Calculated properties

Crystal	Theory	Cell volume per atom [A^3/atom]	experiment
cubic WO3	vdW-DF-C09	13.9	WO3 (P21/c): volume = 13.22 Å³/atom (diffraction)